Simulation summary

- BeHg3S3Te (#160): DFT (r2SCAN) density 6.988 g/cm³, mean distance to the nearest neighbour 2.308 Å, lattice constant a 8.136 Å, lattice constant c 10.38 Å, mean distance from Te to its nearest neighbour 2.571 Å, mean distance from S to its nearest neighbour 2.109 Å
- CrLu2O6 (#121): DFT (r2SCAN) lowest optical phonon at the zone centre (negative if imaginary) 74.94 cm⁻¹, mean electronic relative permittivity 4.293, long-wavelength refractive index (mean over directions) 2.072, birefringence (extraordinary less ordinary index) -0.023
- Ag2Cu3Pt (#187): MACE-MPA-0 (machine-learned potential) shear modulus (Hill average) 43.01 GPa, Young's modulus (Hill average) 115.6 GPa, elastic constant C11 194.5 GPa, elastic constant C12 107.5 GPa, elastic constant C13 77.76 GPa, elastic constant C33 200.3 GPa
- GdScO3 (Pnma), +3% uniaxial strain along [100], other dimensions held: SevenNet-l3i5 (machine-learned potential) (remark: without LO-TO splitting) highest zone-center phonon 603 cm-1 [experiment: unstrained GdScO3 (Pnma): highest zone-centre phonon 669 cm⁻¹ (single crystal, polarized Raman scattering at room temperature)]
- Li2MgN2Zn (#160): PBEsol+U electron effective mass 0.19 m_e
- Cs6Au4BrCl (I4/mmm): PBEsol+D3(BJ) calculated smallest direct gap 1.837 eV
- NbFe4Pd (F-43m): vdW-DF-cx density of states within about 0.2 eV of the Fermi level 1.075 states/eV per atom, spin polarisation near the Fermi level -38.62 %, largest spin moment on one atom 1.942 μB
- germanium(IV) sulfide (GeS2) (#4): hybrid DFT (HSE06) highest zone-centre vibration of the computed cell 444.1 cm⁻¹
- Au4Ba2GaIn2Zn (#21), under biaxial strain of +1% in the (001) plane: MACE-MPA-0 (machine-learned potential) lowest optical phonon at the zone centre (negative if imaginary) 24.46 cm⁻¹
- F2GeN2Sr2 (#164): DFT (r2SCAN) volume 18.8 Å³/atom
- NaAlAsH (P63mc), at 3 GPa: DFT (PBEsol) static dielectric constant 10.2
- Cd3MgS2SeTe (#8): r2SCAN+D4 static dielectric constant 8.9